DFT results

Crystal; Symmetry; Theory; Volume per atom [A^3/atom]; measured
Al1 Cd1 Sb1 Te1; Pca21; r2SCANh; 31.8; -
Cs1 N2 Ta1; I-42d; HSE06; 21.3; -
Cd1 Mg1 Te4 Zn2; I-42m; r2SCAN+rVV10; 31.0; -
Li7Nb8O24; P1; r2SCAN; 10.9; -
F5 Th1 Tl1; P21/c; r2SCAN; 16.5; -
Fe1 In3 O10 Ti2; P21; r2SCAN+U; 11.4; -
K2Ti(AsO4)2; P-3; HSE06; 16.2; -
CaMg2Ga2N4; Cm; HSE06; 12.5; -
Ca1 Cu2 O2; I41/amd; r2SCAN+U+rVV10; 12.7; -
Na2ZnSnO4; Pc; r2SCAN+rVV10; 14.3; -
Zr3Bi; I-4; r2SCAN; 24.2; -
Ni7 O24 P6; P-1; r2SCAN+U; 10.6; -
Ag2 Ge1 Mg1 Se4; I-4; r2SCAN; 25.8; -
TiAl3-type TaGa3; -; r2SCAN; 15.6; volume 16.05 Å³/atom (diffraction)
Cr5 O14 Sr5; R-3m; r2SCAN; 12.5; -
Ba2 Hg1; I4/mmm; vdW-DF3-opt2; 43.2; volume 44.66 Å³/atom (diffraction)
Ba1 La2 O5 Pd1; P4/mbm; r2SCAN+rVV10; 15.4; -
B4 Hf1 Mg1; Immm; r2SCAN; 9.8; -
Bi4 Se1 Te2; R-3m; LDA; 31.5; -
Fe1 O4 Sb2; P42/mbc; r2SCAN+U; 16.0; volume 15.60 Å³/atom (diffraction)
C1 Mg2 Mn6 N1; P4/mmm; r2SCAN; 13.3; -
Au3 Ba4 Ga1; Pmm2; r2SCAN; 34.2; -
CaAgSb; Pnma; r2SCAN; 25.0; volume 24.75 Å³/atom (diffraction)
Ge1 Sc4 Te3; Pm-3m; r2SCAN; 24.3; -